* CuTe3Tl2Y (P63/mmc): r2SCAN+rVV10 density 7.20 g/cm^3, decomposition energy ΔEd (compound minus competing phases) 20 meV atom⁻¹, E_coh 3.74 eV atom⁻¹
* zinc-blende CdTe (F-43m): r2SCAN+rVV10 density 5.75 g/cm^3, decomposition energy ΔEd (compound minus competing phases) -287 meV atom⁻¹, E_coh 2.43 eV atom⁻¹; vs measured: density 5.857 g/cm³ (cubic, 298 K, X-ray cell volume), cohesive energy 99 kcal/mol (ZnS type, atomization enthalpy at 298 K, thermochemical cycle)
* Li2BeGeO4 (I-4): hybrid DFT (HSE06) calculated minimum direct band gap 6.56 eV
* O4PRbZn (P21): DFT (r2SCAN) net magnetization 0.0 Bohr magnetons per atom
* ε-FeHO2: r2SCAN+rVV10 calculated minimum direct band gap 1.30 eV
* Ge2K3Rh6Sb4 (I4/mmm): DFT (PBEsol) atomic volume 23 Å^3/atom
* RbFeI4 (P-1): r2SCAN+U+rVV10 atomic volume 42 Å^3/atom
* MoB (I41/amd): DFT (r2SCAN) E_f -0.5 eV atom⁻¹; vs measured: formation enthalpy -104 kJ/mol, or -0.538 eV per atom (at 298 K)
* N3NaSr2Zn2 (I4/mmm): DFT (r2SCAN) shear modulus G 31 GPa, tensile modulus 80 GPa
* BeFe2O12Te4 (I-42d): r2SCAN+U shear modulus G 26.5 GPa, tensile modulus 63 GPa
* Al3Co5O12 (Pc): DFT (r2SCAN) E_f -2.1 eV atom⁻¹
* vaterite BLuO3 (C2/c): PBE0 net magnetization 0.0 Bohr magnetons per atom
* MnS2 (Fd-3m): r2SCAN+rVV10 density 3.63 g/cm^3, decomposition energy ΔEd (compound minus competing phases) -53 meV atom⁻¹, E_coh 4.00 eV atom⁻¹, DOS at the Fermi level 0.04 per eV per atom; vs measured: MnS2 (hauerite, Pa-3): density 3.5 g/cm³
* NaFe11O16 (P2/m): r2SCAN+U calculated band gap Eg 0.0 eV
* BrLuTe (Pmmn): r2SCAN+rVV10 atomic volume 33 Å^3/atom
* CuMnNaO4 (Imma): r2SCAN+U E_f -1.5 eV atom⁻¹
* chalcopyrite AlCuS2: hybrid DFT (HSE06) calculated minimum direct band gap 3.15 eV, density 3.44 g/cm^3, decomposition energy ΔEd (compound minus competing phases) -89 meV atom⁻¹; vs measured: band gap 3.4 eV, density 3.47 g/cm³ (chalcopyrite)
* Nb2NiB2H (P4/mbm): DFT (r2SCAN) atomic volume 10 Å^3/atom
* Ba3ClI5 (P21/m): DFT (PBE) E_f -1.9 eV atom⁻¹
* As2CoLi2V (P-4m2): DFT (r2SCAN) E_f -0.6 eV atom⁻¹
* Fe5O12Ti3 (P1): r2SCAN+U saturation magnetization 0.67 T, energy gain of the FM state over the most stable alternative spin configuration -57 meV per magnetic atom
* Be4Fe8Th (I4/mmm): DFT (r2SCAN) density 7.70 g/cm^3, decomposition energy ΔEd (compound minus competing phases) 67 meV atom⁻¹, E_coh 4.54 eV atom⁻¹, DOS at the Fermi level 0.43 per eV per atom
* BrCo2Cs3O5 (P3m1): r2SCAN+U atomic volume 23 Å^3/atom
* Bi2O12Pb3Si3 (P63/m): DD-r2SCANH with spin-orbit coupling calculated band gap Eg 4.7 eV
* As3Ga3Na4O2 (P3m1), ISPIN = 1: DFT (r2SCAN) E_f -1.0 eV atom⁻¹
* F4K2Mg (I4/mmm): hybrid DFT (HSE06) calculated minimum direct band gap 9.11 eV
* L11 AgSbTe2: DFT (PBE) E_f -0.1 eV atom⁻¹; vs measured: AgSbTe2 (Fm-3m): formation enthalpy -44.5 kJ/mol (298 K, EMF)
* MgBeS2 (P3m1): r2SCAN+rVV10 density 2.43 g/cm^3, decomposition energy ΔEd (compound minus competing phases) 175 meV atom⁻¹, E_coh 4.25 eV atom⁻¹
* As2FMnTa (Ima2): r2SCAN+rVV10 density 7.61 g/cm^3, decomposition energy ΔEd (compound minus competing phases) 284 meV atom⁻¹, E_coh 4.74 eV atom⁻¹, DOS at the Fermi level 0.19 per eV per atom
* La4NiPbSb3 (Immm): DFT (r2SCAN) E_f -1.2 eV atom⁻¹
* CsK2Zn3As3 (P-6m2): HSEsol calculated minimum direct band gap 1.13 eV, density 4.31 g/cm^3, decomposition energy ΔEd (compound minus competing phases) 0 meV atom⁻¹
* CsKCr2Te4 (R-3m): DFT (r2SCAN) largest atomic magnetic moment 3.28 μ_B, saturation magnetization 0.00 T, energy gain of the FM state over the most stable alternative spin configuration 0.0 meV per magnetic atom